DFT results

crystal & symmetry & system & method & remark & result & lab value \\
\hline
CoNiO₄ & P2/m, No. 10 & 2D sheet, 3 layers & LDA & - & magnetic moment per atom 0.2 Bohr magnetons per atom & - \\
rhombohedral moly disulfide & - & 2D sheet, 3 layers & LDA & doubtful & E_vac − E_VBM 5.4 eV & MoS2 (2H monolayer, P63/mmc): ionisation energy = 6.02 eV (monolayer, UPS) \\
Be₂AlGa₃O₈ & Pm, No. 6 & - & PBE & - & v_t (polycrystal) 3.662 km/s; θ_D from the mean sound velocity 544.3 K & - \\
ordered GaP₀.₆As₀.₄ & R3m, No. 160 & (11-20) facet, 4.0 Å film & PBE & - & surface energy σ 0.5 J m-2 & - \\
Bi3Sb3Se5S4 & - & sheet & LAK & doubtful & electron affinity χ 4.7 eV & - \\
MgZnSSe & P3m1, No. 156 & neutral Se-on-S antisite (SeS) (site 3 of 3), 48-atom cell & HSE06@PBE & - & calculated largest E_g near the Fermi energy 2.911 eV; calculated E_gap (HOMO-LUMO) 2.911 eV & - \\
ordered Ga₀.₅Al₀.₅Sb & P-4m2, No. 115 & (100) facet, 19.6 Å film & PBE+D3 & - & electron affinity χ 4.0 eV & - \\
rutile germanium(IV) oxide & P4₂/mnm, No. 136 & (100) facet, 11.1 Å film & HSE06 & - & calculated direct gap E_g,dir 3.856 eV & bulk GeO2 (rutile, P42/mnm): optical gap = 5.35 eV (direct-allowed transition) \\
MgNb2O6 & P-421m & Ir substituting for Nb (site 1 of 2), 1 in 8 & PBEsol & - & substitutional energy 7.7 eV & - \\
Ge₂SiN₄ & I-42d, No. 122 & O at the N position (ON), 1 in 16 & PBE & - & lattice constant a 6.871 Å; cell parameter along the c axis 6.616 Å; ⟨d⟩ from the doped site to its 3 NNs 1.961 Å; change in cell volume per atom 1.807 % & - \\
Hf₃TaSe₇Te & P3m1, No. 156 & Re at the Ta position (ReTa), 1 in 4 & rVV10 & - & lattice constant a 3.741 Å; cell parameter along the c axis 25.27 Å; ⟨d⟩ from the doped site to its 6 NNs 2.669 Å; change in cell volume per atom -0.270 % & - \\
HfZr₂CN₂ & Immm, No. 71 & - & r²SCAN & - & average DOS within approximately ±0.2 eV of the Fermi level 0.256 states/eV per atom & - \\
Bi₃AlO₆ & R3, No. 146 & - & PBEsol & - & volume 14 Å³ per atom & - \\
TiSn₂NbS₈ & P3m1, No. 156 & Bi at the Sn position (BiSn) (site 2 of 2), 1 in 6 & LDA & doubtful: it includes the strain energy of another functional's geometry & substitutional energy 1.6 eV & - \\
ordered Mo₀.₅W₀.₅S₂ & C2/m, No. 12 & 2D sheet, 2 layers & PBE+D3(BJ) & - & cleaving energy 0.6 J m-2 & - \\
CsCl-type YAu & - & neutral Au-on-Y antisite (AuY), 32-atom cell, Au-rich & PBE & doubtful: it includes the strain energy of another functional's geometry & energy of formation -1.2 eV & - \\
monoclinic copper germanium sulphide & - & (010) facet, 11.2 Å film & HSEsol & - & E_vac − E_VBM 5.8 eV & - \\
Sb₂SSeTe & P2₁/m, No. 11 & (010) facet, 4.1 Å film & PBEsol & - & electron affinity χ 3.6 eV & - \\
NaAlSi & P4/nmm, No. 129 & neutral O interstitial (Oᵢ), 24-atom cell, from the pure elements & PBEsol & - & energy of formation -3.3 eV & - \\
aluminium antimonide (AlSb) & - & (110) facet, 11.0 Å film & PBE & - & electron affinity χ 4.3 eV & electron affinity = 3.65 eV (single crystal, (110) face, photoelectric threshold minus gap) \\
Li₂TaNbO₆ & R3, No. 146 & neutral Nb vacancy (VNb), 40-atom cell, from the pure elements & PET-OMat-S (machine-learned potential) & - & energy of formation 16.4 eV & - \\
ordered W₀.₅Mo₀.₅O₃ & Amm2, No. 38 & 2D sheet, 1 layer & HSE06 & - & calculated energy band gap 1.0 eV & - \\
YRe₂GeC & Cmcm, No. 63 & - & PBEsol & - & crystallographic density D_x 11.49 g/cm^3; mean nearest-neighbour distance 2.201 Å; lattice constant a 3.958 Å; cell parameter along the b axis 10.79 Å; cell parameter along the c axis 7.388 Å; mean separation ⟨d⟩ between germanium and its 6 closest neighbors 2.510 Å & - \\
BiSbS₃ & Cm, No. 8 & - & PBE+D3(BJ) & - & calculated energy band gap 0.6 eV & - \\